DFT results

[hybrid DFT (HSE06)] RbLuW₂O₈ (Pbcn): magnetic moment per atom = 0.0 Bohr magnetons per atom
[DFT (r2SCAN)] Rb2NbF6 (P-3m1): cell volume per atom = 17 Å^3/atom; vs observed: volume = 17.03 Å³/atom (293 K, diffraction)
[DFT (r2SCAN)] Tl₂CdGeTe₄ (I4̄2m): ΔHf = -0.3 eV atom⁻¹
[DFT (r2SCAN)] CoOsIr (Ama2): largest atomic magnetic moment = 1.56 Bohr magnetons, magnetization = 0.44 T, magnitude of the spin polarisation of the Fermi-level density of states = 9 %, energy advantage of parallel spin alignment over the best alternative arrangement = 7 meV per magnetic atom
[DFT (PBE)] Ta5ReB4 (P4/m): bulk modulus B0 = 285 GPa
[r2SCAN+U] perovskite KNiF₃: crystal density = 3.97 g/cm3; vs observed: density = 3.99 g/cm³ (perovskite)
[r2SCAN+rVV10] CdC₆I₂ (R3̄m): cell volume per atom = 18 Å^3/atom
[hybrid DFT (HSE06)] YScO₃ (Ibca): theoretical band gap = 5.6 eV; vs observed: YScO3 (amorphous): band gap = 6.0 eV (film)
[HSEsol] AgI (F-43m): magnetic moment per atom = 0.0 Bohr magnetons per atom
[DFT (r2SCAN)] FePS (P2₁/c): crystal density = 5.06 g/cm3, energy above the lowest-energy combination of other phases = 15 meV per atom, cohesive energy = 4.13 eV atom⁻¹; vs observed: density = 4.84 g/cm³ (arsenopyrite type, 298 K, X-ray density)
[r2SCAN+rVV10] ZrCl₃ (Pnna): crystal density = 3.42 g/cm3, energy above the lowest-energy combination of other phases = 38 meV per atom, cohesive energy = 4.56 eV atom⁻¹; vs observed: ZrCl3 (hexagonal): density = 3 g/cm³
[DFT (PBE)] MgSeO₄ (Cmcm): crystal density = 3.63 g/cm3, energy above the lowest-energy combination of other phases = -64 meV per atom, cohesive energy = 4.17 eV atom⁻¹
[DFT (r2SCAN)] ThUPdPt₅ (P4/mmm): crystal density = 17.57 g/cm3, energy above the lowest-energy combination of other phases = 16 meV per atom, cohesive energy = 6.46 eV atom⁻¹, electronic density of states at the Fermi level N(EF) = 0.50 per eV per atom
[r2SCAN+rVV10] LiPrZnSb₂ (P2₁/m) (remark: 4f moments left out): magnetic moment per atom = 0.0 Bohr magnetons per atom
[r2SCAN+U+rVV10] SrCoCl₄ (I4₁/a): cell volume per atom = 25 Å^3/atom
[DFT (r2SCAN)] RbLaTi₂O₆ (Amm2): magnetic moment per atom = 0.0 Bohr magnetons per atom
[DFT (r2SCAN)] SmN (Fm-3m): crystal density = 8.42 g/cm3, energy above the lowest-energy combination of other phases = -1724 meV per atom; vs observed: density = 8.5 g/cm³ (cubic, theoretical (fully dense) density)
[r2SCAN+rVV10] YbSBr (Pmmn) (remark: the magnetic order is undecided): largest atomic magnetic moment = 0.76 Bohr magnetons, magnetization = 0.00 T, magnitude of the spin polarisation of the Fermi-level density of states = 0.0 %, energy advantage of parallel spin alignment over the best alternative arrangement = -3 meV per magnetic atom
[DFT (r2SCAN)] MnRhSi (Pnma): largest atomic magnetic moment = 3.76 Bohr magnetons, magnetization = 1.07 T, magnitude of the spin polarisation of the Fermi-level density of states = 7 %
[DFT (PBE)] LuZrNS (R3m): cell volume per atom = 16 Å^3/atom
[hybrid DFT (HSE06)] RaLu₂O₄ (Fd3̄m): theoretical Eg (direct) = 4.34 eV, crystal density = 8.78 g/cm3
[r2SCAN+rVV10] Sr3Fe2O5(OH)2·2H2O (C2): ΔHf = -1.9 eV atom⁻¹
[DFT (PBE)] AgO (I4₁/a): shear modulus μ = 21 GPa, E-modulus = 56 GPa
[r2SCAN+U] Na2MoSiF6 (Fm-3m): magnetic moment per atom = 0.0 Bohr magnetons per atom
[DFT (r2SCAN)] Na₃Fe₂S₄ (I222): cell volume per atom = 24 Å^3/atom; vs observed: Na3Fe2S4 (Pnma): volume = 21.00 Å³/atom (diffraction)
[DFT (PBE)] K₂MoCl₆ (Fm3̄m): ΔHf = -1.4 eV atom⁻¹; vs observed: formation enthalpy = -1475 kJ/mol (single crystal, 298 K)
[r2SCAN+rVV10] Rb₃Sb₂Br₉ (P3̄m1): crystal density = 4.07 g/cm3, energy above the lowest-energy combination of other phases = 14 meV per atom, cohesive energy = 2.80 eV atom⁻¹
[HSEsol] CsKPbCl₆ (F4̄3m): magnetic moment per atom = 0.0 Bohr magnetons per atom
[DFT (r2SCAN)] Li₃MnFe₄O₈ (P1): cell volume per atom = 11 Å^3/atom
[DFT (r2SCAN)] Ta₂GaC (R3m): crystal density = 13.02 g/cm3, cohesive energy = 7.17 eV atom⁻¹, electronic density of states at the Fermi level N(EF) = 0.341 per eV per atom; vs observed: Ta2GaC (P63/mmc): density = 13.05 g/cm³ (theoretical density from lattice parameters)
[rev-vdW-DF2] Cs2Ta3I5Cl4 (C2/m): magnetic moment per atom = 0.0 Bohr magnetons per atom
[RPBE] cotunnite-type ZrO2 (Pnma), compare: structure: RPBE equilibrium volume = 10.58 Å^3/atom, energy of formation E_f at the RPBE level = -3.081 eV atom⁻¹; vs observed: ZrO2 (P21/c): volume = 11.74 Å³/atom (diffraction); ZrO2 (phase not stated): formation enthalpy = -1101.3 kJ/mol (298 K)